DFT results

Compound, Symmetry, System, Functional, Remark, Result, lab value
In3GaN3As, P3m1, "(11-20) surface, 5.4 Å film", DFT-PBEsol, -, electron affinity 4.70 eV, -
WS3, P4/ncc, -, DFT-HSE06, -, calculated band gap 1.31 eV, -
Si(110) surface, -, "5.8 Å film, hydrogen-capped", PET-MAD-S 1.6 (machine-learned potential), -, surface energy relative to the bulk and H2 molecules 0.239 J/m², -
Mo2S3Se, Pm, "sheet, 1 layer", r²SCAN+D3(BJ), -, mean electron mass 0.46 electron masses, -
HgTaO3, Pm-3m, -, DFT-PBE, -, lattice constant a 4.041 Å, -
ordered W0.5Mo0.5Al5, P312, "Si at the Al position (Si_Al) (site 5 of 5), 1 in 30", PET-OMat-S (machine-learned potential), -, substitution energy 0.22 eV, -
CuSeS(100) surface, Pca21, 6.0 Å film, DFT-PBE, -, density of states within about 0.2 eV of the Fermi level 0.878 states/eV per atom, -
Ti3IrSi4, Pm, -, r²SCAN+D3(BJ)-ATM, -, energy of formation -0.69 eV per atom, -
Ca3BN3, P4/mmm, "(110) surface, 5.1 Å film", DFT-PBE, -, ionization potential 2.92 eV, -
alpha-Sb2Te3, -, "neutral Te-site vacancy (V_Te) (3-fold site), under +2% of biaxial strain in the (0001) plane, 35-atom cell, Te-rich", PET-OMat-S+D3(BJ) (machine-learned potential), -, defect formation energy 1.37 eV, -
VN, P63/mmc, "O at the N position (O_N), 25% O", PBEsol+U, -, density of states within about 0.4 eV of the Fermi level 0.465 states/eV per atom, -
WO2, P63/mmc, "2D sheet, 4 layers", rev-vdW-DF2, -, ionization potential 6.40 eV, -
ordered GaSe0.5S0.5, P3m1, "2D sheet, 3 layers", PBE+D3(BJ), -, cleavage energy 0.31 J/m², -
CdZn2Te3(11-20) surface, P3m1, 4.5 Å film, DFT-PBE, -, surface energy 0.16 J/m², -
PtS, P42/mmc, "(101) surface, 9.0 Å film", PET-OMat-S (machine-learned potential), -, surface energy 0.81 J/m², -
Te, Pm-3m, -, DFT-r2SCAN, -, density of states within about 0.2 eV of the Fermi level 0.544 states/eV per atom; mean Fermi velocity 16.09 10⁵ m/s, -
PtNiGeSi, P21/m, -, DFT-PBE, -, density of states within about 0.4 eV of the Fermi level 0.372 states/eV per atom, -
NaSnP, Cmc21, under +1% of biaxial strain in the (10-10) plane (on the ordered crystal's own axes), HSE03, -, calculated widest gap near the Fermi level 0.857 eV; calculated gap between filled and empty levels 0.857 eV, "unstrained NaSnP (P63mc): optical gap 0.95 eV (from a Tauc plot for an indirect gap, at an unstated temperature, by diffuse reflectance)"
CoCu2S4, Imma, -, DFT (LDA), doubtful: it includes the strain energy of another functional's geometry, energy of formation -0.40 eV per atom, -
NaBeAs(11-20) surface, P63/mmc, 5.7 Å film, BLYP, -, surface energy 0.64 J/m², -
ordered InBr0.5I0.5(010) surface, Amm2, 11.6 Å film, DFT-PBE, -, electron affinity 3.59 eV, -
alpha-WB, I41/amd, -, DFT-PBEsol, -, density of states within about 0.4 eV of the Fermi level 0.308 states/eV per atom, -
CoNiSi2(100) surface, P21, 8.9 Å film, DFT-PBE, -, mean distance to the nearest neighbour 2.272 Å; distance between the film's outermost nuclei 7.925 Å; shortest distance between two atoms 2.216 Å, -
wurtzite BeO, P63mc, "neutral F interstitial (F_i), 36-atom cell", HSE06@PBE, -, calculated widest gap near the Fermi level 5.190 eV; calculated gap between filled and empty levels 3.329 eV; net spin moment of the cell 1 μB; largest spin moment on one atom 0.369 μB, undoped BeO (P63mc): band gap 10.6 eV
CrB-type ZrNi(010) surface, -, 9.9 Å film, DFT (LDA), -, density of states within about 0.2 eV of the Fermi level 0.912 states/eV per atom, -
TiTaSi4, Amm2, "neutral Ti-site vacancy (V_Ti), 30-atom cell, from the pure elements", DFT-PBEsol, -, defect formation energy 2.04 eV, -
ordered WGe0.75Si1.25, Amm2, -, optB88-vdW, -, density of states within about 0.4 eV of the Fermi level 0.188 states/eV per atom, -
Si7Ge, Cm, "neutral Si vacancy (site 7 of 7), 32-atom cell", DFT-r2SCAN, "doubtful: the cell, or its vacuum, may be too small for this result", mean outward shift of the defect site's first shell of neighbours 0.196 Å; largest shift of a host atom 0.842 Å, -
ordered Hf0.5Zr0.5N(010) surface, C2/m, 7.9 Å film, DFT-PBE, -, work function 3.86 eV, -
Y2TaNbO8, C2, "F at the O position (F_O) (site 4 of 4), 1 in 16", rVV10, -, calculated widest gap near the Fermi level 3.207 eV; calculated gap between filled and empty levels 0.092 eV, -
α-TiCl3, R-3, "2D sheet, 3 layers", PBE+D3(BJ), -, work function 5.21 eV, -
NaAu2, Fd-3m, -, DFT-PBE, -, lattice constant a 7.973 Å, a = 7.79 Å (C15 (Cu2Mg type))